{"compound": "D022 Pt3V", "system": "ferromagnetic configuration", "experiment": "Pt3V (I4/mmm): saturation moment per atom = 0.025 μB (4.2 K, high-field magnetization to 150 kOe)", "method": "PBEsol+SOC", "net magnetic moment μ [μ_B/atom]": 0.11}
{"compound": "ordered Cd0.6Mg0.4Te", "space_group": "R3m, rhombohedral", "method": "WC", "effective mass of electrons [m₀]": 0.10}
{"compound": "NiSc2In", "space_group": "P4/mmm, tetragonal", "method": "PBEsol+DMFT", "calculated band gap [eV]": 0.00}
{"compound": "C12H6N2O2S", "space_group": "P2_1/c, monoclinic", "system": "P = 4 GPa", "method": "rVV10", "mh* (harmonic average over directions) [m₀]": 1.935}
{"compound": "ZnCN2", "space_group": "P63/mmc", "method": "DFT-r2SCAN", "remark": "doubtful", "mh* (harmonic average over directions) [m₀]": 1.048}
{"compound": "Zr6N", "space_group": "P-31m, trigonal", "system": "uniaxially strained by +1% along [11-20]", "method": "DFT-r2SCAN", "V/N [Å³/atom]": 20.8}
{"compound": "ScMgNO", "space_group": "Pbcm, orthorhombic", "system": "P = 3 GPa", "method": "DD-r2SCANH", "calculated min. direct gap [eV]": 3.361}
{"compound": "WV4C4N", "space_group": "R-3m, rhombohedral", "method": "PET-MAD-S 1.6 (machine-learned potential)", "elastic tensor component C44 [GPa]": 186.1, "VRH Poisson's ratio": 0.246, "polycrystalline longitudinal sound velocity [km s⁻¹]": 7.848, "transverse elastic wave velocity in the polycrystal [km s⁻¹]": 4.556, "Debye temperature (elastic) [K]": 718.3}
{"compound": "ZnNiAs", "space_group": "P4/nmm, tetragonal", "method": "DFT-r2SCAN", "DOS within ~0.2 eV of EF [states/eV per atom]": 0.425, "energy relative to the F-43m phase [meV/atom]": 8.95}
{"compound": "TaTl2KSe4", "space_group": "I-42m, tetragonal", "method": "PET-OMat-S (machine-learned potential)", "elastic tensor component C11 [GPa]": 42.39, "elastic tensor component C12 [GPa]": 7.22, "elastic tensor component C13 [GPa]": 8.06, "elastic tensor component C33 [GPa]": 26.15, "elastic tensor component C44 [GPa]": -0.50}
{"compound": "C8H8O2Te2", "space_group": "P-1", "system": "-0.5% biaxial strain in the (001) plane", "method": "rVV10", "DOS within ~0.4 eV of EF [states/eV per atom]": 0.101, "E_strain [meV/atom]": 0.070, "⟨σ∥⟩ (tension positive) [GPa]": -0.158}
{"compound": "Mg2SnO4", "space_group": "C2/m", "system": "+1.5% uniaxial strain along [100], other dimensions held", "method": "MVS", "mh* (harmonic average over directions) [m₀]": 2.188}
{"compound": "L12 Pb3U", "experiment": "ordered moment = 1.7 μB (AuCu3 type, for U, neutron diffraction or Mössbauer)", "method": "DFT-r2SCAN", "remark": "not the ground state; doubtful: the cell isn't fully relaxed", "elastic tensor component C12 [GPa]": 71.13, "elastic tensor component C44 [GPa]": 35.33, "maximum atom-resolved spin moment [μ_B]": 2.571, "VRH Poisson's ratio": 0.371}
{"compound": "MoGa2", "space_group": "P6222", "system": "+1.5% biaxial strain in the (0001) plane", "method": "DFT-r2SCAN", "calculated band gap [eV]": 0.00}
{"compound": "CuRh8", "space_group": "I4/mmm, tetragonal", "system": "P = 12 GPa", "method": "DFT-PBEsol", "DOS within ~0.2 eV of EF [states/eV per atom]": 1.567}
{"compound": "C4F6", "space_group": "R-3m, rhombohedral", "method": "rVV10", "remark": "doubtful", "effective mass of electrons [m₀]": 6.82}